DFT results

- Cd3Mg2S5 (space group R3m): r2SCAN+rVV10 formation energy -1.13 eV per atom
- Au6CuPd2Sc (space group Cmmm): r2SCAN volume 16.6 Å³ per atom
- NiSnSb2 (space group Immm): HSE06 calculated band gap 0.00 eV
- PaInRb2O5 (space group Ima2): r2SCAN magnetic moment 0.00 μB per atom
- Zn2TiSc (space group Fm-3m): PBE density 5.40 g/cm³, energy above competing phases 51 meV/atom, cohesive energy 3.15 eV/atom, states at Fermi level 0.91 per eV per atom
- GdCs5S4 (space group Pmmn): PBE calculated least direct gap 2.11 eV
- Ru3Ta (space group P6_3/mmc): PBE formation energy -0.18 eV per atom
- CoMn3S4 (space group Pm): r2SCAN magnetic moment 0.25 μB per atom
- GeReF8 (space group Amm2): r2SCAN+rVV10 volume 12.0 Å³ per atom
- CdRb2O2 (space group Ibam): HSE06 calculated least direct gap 2.67 eV
- WSb2O6 (space group Fmm2): HSE06 calculated least direct gap 3.34 eV; vs experiment: WSb2O6 (P-1): band gap 2.42 eV (nanostructure, UV-vis absorption edge of a suspension)
- WTlCl5 (space group C2/m): r2SCAN magnetic moment 0.00 μB per atom